Computed values

NaLiZnGeSe4 [Pc, #7] by r²SCAN (remark: doubtful) => reciprocal of the direction-averaged inverse hole effective mass 0.690 m_e
MgRuCuSi [F-43m, #216] by GGA-PBEsol => elastic modulus C44 68.66 GPa, free-carrier plasma energy averaged over all directions 6.228 eV, orientation-averaged ρλ product 8.773 10⁻¹⁶ Ω m², VRH Poisson's ratio 0.388, longitudinal sound speed in the polycrystalline material 5.570 km s⁻¹, speed of sound (shear waves, polycrystal) 2.380 km s⁻¹
YSc2InN4 [P4mm, #99] by GGA-PBEsol => effective mass of electrons 0.24 m_e
Ti2CoGa3 [P4/mmm, #123] by PET-OMat-S (machine-learned potential) => largest normal-mode wavenumber at the simulation cell's Brillouin-zone center 286.9 1/cm
AuSnAs [P3m1] by r²SCAN+rVV10 => calculated E_gap 0.00 eV
ScTiV2P2 [I4mm, #107] by OFR2 => calculated E_gap 0.00 eV
Sc2InN3 [P-3m1, #164] by r²SCAN => crystal density 5.751 g/cm^3, mean nearest-neighbor separation 2.266 Å, lattice parameter a 3.240 Å, cell length c 7.839 Å, mean distance between the indium site and the 6 closest atoms 2.318 Å
LaInGe [C2/m, #12] by GGA-PBEsol => V/N 24.8 A^3/atom
CsHf2N3 [P-3m1] by GGA-PBEsol => directionally averaged long-wavelength refractive index 2.837
KDyTe2 [R-3m, #166] by GGA-PBEsol => B_0 28 GPa
Rb6Au4BrCl [I4/mmm, #139] by DD-RSH-CAM => calculated E_gap 1.78 eV
InSiTe3 [C2/m] by r²SCAN+rVV10 => lattice parameter a 7.066 Å, b-axis lattice constant 12.25 Å, cell length c 7.674 Å, crystal density 5.516 g/cm^3, mean nearest-neighbor separation 2.568 Å, angle β between the conventional lattice vectors a and c 107.6 degrees
defect chalcopyrite MnGa2Se4 by WC (remark: doubtful: it includes the strain energy of another functional's geometry) => formation energy -0.50 eV per atom
Bi3FeO [Pm-3m, #221] by r²SCAN (remark: not the ground state; doubtful; without LO-TO splitting) => maximum zone-center phonon frequency (no LO-TO splitting) 172 1/cm
RhNi2AgAl4 [P4/mmm, #123] by GGA-PBEsol => formation energy -0.57 eV per atom
dhcp Pd [P6_3/mmc, #194], -0.8% uniaxial strain along [11-20] by MACE-MPA-0 (machine-learned potential) => V/N 15.5 A^3/atom; vs experimental value: unstrained Pd (Fm-3m): volume 14.71 Å³/atom (diffraction)
LiHg2AlSe4 [I-4] by optB88-vdW => V/N 26.8 A^3/atom
TaMoS3Se [P3m1] by DFT-LDA => near-Fermi-level density of states (DOS, window half-width ≈ 0.2 eV) 0.444 states/eV per atom
LiSr2AgO4 [P4/mmm, #123], +3% uniaxial strain along [001], other dimensions held by rVV10 => energy relative to the unstrained structure 6.089 meV per atom, σ (uniaxial, tension positive) 4.469 GPa
NbAuAl2 [P4/mmm], +2% biaxial strain in the (100) plane by PET-OMat-S (machine-learned potential) (remark: without LO-TO splitting) => maximum zone-center phonon frequency (no LO-TO splitting) 308 1/cm
LiNbO3-type ZnGeO3 [R3c, #161] by rigid-ion Morse (force field) => V/N 9.4 A^3/atom
AgSn [Pmma, #51], on the lattice of AgAl by GGA-PBEsol => mean nearest-neighbor separation 2.740 Å, mean distance between the tin site and the 12 closest atoms 2.841 Å
Al6TeO12 [R-3, #148] by HSEsol => wavenumber of the lowest-lying optical phonon at the Brillouin zone centre (negative if imaginary) 244.1 1/cm
rhombohedral Ba2BiSbO6 by GGA-PBEsol => V/N 15.6 A^3/atom; vs experimental value: volume 15.66 Å³/atom (diffraction)